Simulation summary

We ran r2SCAN shifted to the HSE06 gap on calcium selenite (CaSeO3) [P21/m] and found that its n∞ is 1.88, its ε∞ is 3.55, its index of refraction at 589 nm is 1.92, its zero-frequency electronic birefringence Δn(0) is 0.165, its optical anisotropy Δn (589 nm) is 0.179 and its Abbe number is 36.

When C3H16F7N [P63] is calculated with r2SCAN+rVV10 shifted to the HSE06 gap, the n∞ is 1.38, the ε∞ is 1.91, the index of refraction at 589 nm is 1.39, the zero-frequency electronic birefringence Δn(0) is 0.036, the optical anisotropy Δn (589 nm) is 0.036 and the Abbe number is 100.

When barium magnesium pyrophosphate (BaMgP2O7) [P21/c] is calculated with r2SCAN shifted to the HSE06 gap, the n∞ is 1.61, the ε∞ is 2.60, the index of refraction at 589 nm is 1.62, the zero-frequency electronic birefringence Δn(0) is 0.014, the optical anisotropy Δn (589 nm) is 0.015 and the Abbe number is 80.

When PuHO [P4/nmm] is calculated with r2SCAN shifted to the HSE06 gap, the n∞ is 2.49, the ε∞ is 6.19, the index of refraction at 589 nm is 3.18, the zero-frequency electronic birefringence Δn(0) is 0.346, the optical anisotropy Δn (589 nm) is 1.387 and the photon energy at which the direct absorption coefficient reaches 1 μm⁻¹ is 2.24 eV.

We ran r2SCAN+rVV10 shifted to the HSE06 gap on HgBr2·H2O [Cmc21] and found that its n∞ is 1.80, its ε∞ is 3.24, its index of refraction at 589 nm is 1.85, its zero-frequency electronic birefringence Δn(0) is 0.447, its optical anisotropy Δn (589 nm) is 0.508 and its Abbe number is 23.

We ran r2SCAN+rVV10 shifted to the HSE06 gap on C10H10BiN11 [Cmc21] and found that its n∞ is 1.91, its ε∞ is 3.66, its index of refraction at 589 nm is 1.98, its zero-frequency electronic birefringence Δn(0) is 0.250, its optical anisotropy Δn (589 nm) is 0.283 and its Abbe number is 19.

When LaBi2O4At [P4/mmm] is calculated with r2SCAN shifted to the HSE06 gap, the n∞ is 2.57, the ε∞ is 6.62, the index of refraction at 589 nm is 2.76, the zero-frequency electronic birefringence Δn(0) is 0.211, the optical anisotropy Δn (589 nm) is 0.234 and the photon energy at which the direct absorption coefficient reaches 1 μm⁻¹ is 1.70 eV.

When Rb2Tl2PbCl6 [C2/m] is calculated with r2SCAN+rVV10 shifted to the HSE06 gap, the n∞ is 1.84, the ε∞ is 3.39, the index of refraction at 589 nm is 1.90, the zero-frequency electronic birefringence Δn(0) is 0.030, the optical anisotropy Δn (589 nm) is 0.041 and the Abbe number is 21.

When RbEu2I5 [P21/c] is calculated with r2SCAN+rVV10 shifted to the HSE06 gap, the n∞ is 1.92, the ε∞ is 3.69, the index of refraction at 589 nm is 1.97, the zero-frequency electronic birefringence Δn(0) is 0.002, the optical anisotropy Δn (589 nm) is 0.004 and the Abbe number is 27.

When KZn2(HPO4)(PO4) [P-1] is calculated with r2SCAN shifted to the HSE06 gap, the n∞ is 1.53, the ε∞ is 2.34, the index of refraction at 589 nm is 1.54, the zero-frequency electronic birefringence Δn(0) is 0.022, the optical anisotropy Δn (589 nm) is 0.022 and the Abbe number is 74.

We ran r2SCAN+U shifted to the HSE06 gap on CaNiAs2O7 [P21/c] and found that its n∞ is 1.77, its ε∞ is 3.12, its index of refraction at 589 nm is 1.79, its zero-frequency electronic birefringence Δn(0) is 0.035, its optical anisotropy Δn (589 nm) is 0.037 and its Abbe number is 45.

We ran r2SCAN shifted to the HSE06 gap on K2HoScS4 [P2/m] and found that its n∞ is 2.20, its ε∞ is 4.85, its index of refraction at 589 nm is 2.32, its zero-frequency electronic birefringence Δn(0) is 0.124, its optical anisotropy Δn (589 nm) is 0.163 and its Abbe number is 13.

When C17H14BrFO2S [P-1] is calculated with r2SCAN+rVV10 shifted to the HSE06 gap, the n∞ is 1.83, the ε∞ is 3.34, the index of refraction at 589 nm is 1.88, the zero-frequency electronic birefringence Δn(0) is 0.208, the optical anisotropy Δn (589 nm) is 0.235 and the Abbe number is 21.

When ErSCl [Pmmn] is calculated with r2SCAN+rVV10 shifted to the HSE06 gap, the n∞ is 2.09, the ε∞ is 4.35, the index of refraction at 589 nm is 2.16, the zero-frequency electronic birefringence Δn(0) is 0.171, the optical anisotropy Δn (589 nm) is 0.214 and the Abbe number is 20.

We ran r2SCAN shifted to the HSE06 gap on Cs2LiFeH6 [P-3m1] and found that its n∞ is 1.71, its ε∞ is 2.94, its index of refraction at 589 nm is 1.74, its zero-frequency electronic birefringence Δn(0) is 0.013, its optical anisotropy Δn (589 nm) is 0.016 and its Abbe number is 34.

When KBi3O4Cl2 [Amm2] is calculated with r2SCAN shifted to the HSE06 gap, the n∞ is 2.12, the ε∞ is 4.48, the index of refraction at 589 nm is 2.19, the zero-frequency electronic birefringence Δn(0) is 0.134, the optical anisotropy Δn (589 nm) is 0.150 and the Abbe number is 22.

We ran r2SCAN+rVV10 shifted to the HSE06 gap on Ca6PoSe5 [C2/m] and found that its n∞ is 2.32, its ε∞ is 5.37, its index of refraction at 589 nm is 2.45, its zero-frequency electronic birefringence Δn(0) is 0.001, its optical anisotropy Δn (589 nm) is 0.001 and its Abbe number is 13.

When La5O4(TeO3)2Cl3 [C2/m] is calculated with r2SCAN shifted to the HSE06 gap, the n∞ is 1.93, the ε∞ is 3.73, the index of refraction at 589 nm is 1.97, the zero-frequency electronic birefringence Δn(0) is 0.086, the optical anisotropy Δn (589 nm) is 0.094 and the Abbe number is 35.

When C11H12N4 [P-1] is calculated with r2SCAN+rVV10 shifted to the HSE06 gap, the n∞ is 1.88, the ε∞ is 3.52, the index of refraction at 589 nm is 1.99, the zero-frequency electronic birefringence Δn(0) is 0.641, the optical anisotropy Δn (589 nm) is 0.830 and the Abbe number is 7.6.

We ran r2SCAN+U+rVV10 shifted to the HSE06 gap on vacancy-ordered double perovskite cesium hexachlorotungstate(IV) [Fm-3m] and found that its n∞ is 1.90, its ε∞ is 3.62, its index of refraction at 589 nm is 1.97, its photon energy at which the direct absorption coefficient reaches 1 μm⁻¹ is 1.62 eV, its calculated optical absorption onset relative to Eg is 0.19 eV and its photon energy at which the direct absorption coefficient reaches 10 μm⁻¹ is 3.35 eV.

When RaSnO3 [Pm-3m] is calculated with r2SCAN shifted to the HSE06 gap, the n∞ is 2.07, the ε∞ is 4.27, the index of refraction at 589 nm is 2.20, the photon energy at which the direct absorption coefficient reaches 1 μm⁻¹ is 2.24 eV, the calculated optical absorption onset relative to Eg is 0.20 eV and the photon energy at which the direct absorption coefficient reaches 10 μm⁻¹ is 5.46 eV.

When defect chalcopyrite zinc indium selenide is calculated with r2SCAN+rVV10 shifted to the HSE06 gap, the n∞ is 2.61, the ε∞ is 6.80, the index of refraction at 589 nm is 2.95, the zero-frequency electronic birefringence Δn(0) is 0.036, the optical anisotropy Δn (589 nm) is 0.047 and the photon energy at which the direct absorption coefficient reaches 1 μm⁻¹ is 1.99 eV. Experiment gives ZnIn2Se4 (I-4) an electronic permittivity of 6.84 (film, nanostructure, transmittance and reflectance).

We ran r2SCAN+rVV10 shifted to the HSE06 gap on C9H11FN2O5 [P21] and found that its n∞ is 1.66, its ε∞ is 2.76, its index of refraction at 589 nm is 1.69, its zero-frequency electronic birefringence Δn(0) is 0.269, its optical anisotropy Δn (589 nm) is 0.305 and its Abbe number is 32.

When CaBiRuO6 [P-31c] is calculated with r2SCAN shifted to the HSE06 gap, the n∞ is 2.48, the ε∞ is 6.14, the index of refraction at 589 nm is 2.97, the zero-frequency electronic birefringence Δn(0) is 0.518, the optical anisotropy Δn (589 nm) is 1.068 and the photon energy at which the direct absorption coefficient reaches 1 μm⁻¹ is 2.22 eV.

We ran r2SCAN shifted to the HSE06 gap on atacamite-type Cd2(OH)3Cl and found that its n∞ is 1.68, its ε∞ is 2.84, its index of refraction at 589 nm is 1.71, its zero-frequency electronic birefringence Δn(0) is 0.012, its optical anisotropy Δn (589 nm) is 0.014 and its Abbe number is 41.

When Sr2YbAsCl3 [P4/mmm] is calculated with r2SCAN+rVV10 shifted to the HSE06 gap, the n∞ is 2.08, the ε∞ is 4.33, the index of refraction at 589 nm is 2.74, the zero-frequency electronic birefringence Δn(0) is 0.170, the optical anisotropy Δn (589 nm) is 0.701 and the photon energy at which the direct absorption coefficient reaches 1 μm⁻¹ is 2.06 eV.

We ran r2SCAN+rVV10 shifted to the HSE06 gap on ordered Rb0.8K0.2H [Immm] and found that its n∞ is 1.61, its ε∞ is 2.60, its index of refraction at 589 nm is 1.66, its zero-frequency electronic birefringence Δn(0) is 0.001, its optical anisotropy Δn (589 nm) is 0.001 and its Abbe number is 17.

We ran r2SCAN+rVV10 shifted to the HSE06 gap on K5OIBr2 [Immm] and found that its n∞ is 1.64, its ε∞ is 2.69, its index of refraction at 589 nm is 1.67, its zero-frequency electronic birefringence Δn(0) is 0.011, its optical anisotropy Δn (589 nm) is 0.014 and its photon energy at which the direct absorption coefficient reaches 1 μm⁻¹ is 3.12 eV.

When CsLaSiSe4 [P21] is calculated with r2SCAN+rVV10 shifted to the HSE06 gap, the n∞ is 2.29, the ε∞ is 5.26, the index of refraction at 589 nm is 2.42, the zero-frequency electronic birefringence Δn(0) is 0.084, the optical anisotropy Δn (589 nm) is 0.114 and the Abbe number is 13.

We ran r2SCAN+rVV10 shifted to the HSE06 gap on Cs2Sb [Pnma] and found that its n∞ is 2.61, its ε∞ is 6.82, its index of refraction at 589 nm is 3.01, its zero-frequency electronic birefringence Δn(0) is 0.260, its optical anisotropy Δn (589 nm) is 0.327 and its photon energy at which the direct absorption coefficient reaches 1 μm⁻¹ is 1.10 eV.

We ran r2SCAN shifted to the HSE06 gap on infinite-layer SrCuO2 [P4/mmm] and found that its n∞ is 2.49, its ε∞ is 6.18, its index of refraction at 589 nm is 2.88, its zero-frequency electronic birefringence Δn(0) is 0.795, its optical anisotropy Δn (589 nm) is 1.259 and its photon energy at which the direct absorption coefficient reaches 1 μm⁻¹ is 2.91 eV.

When CdMoO2(PO4) [P21/c] is calculated with r2SCAN+U shifted to the HSE06 gap, the n∞ is 1.96, the ε∞ is 3.83, the index of refraction at 589 nm is 2.01, the zero-frequency electronic birefringence Δn(0) is 0.072, the optical anisotropy Δn (589 nm) is 0.081 and the Abbe number is 22.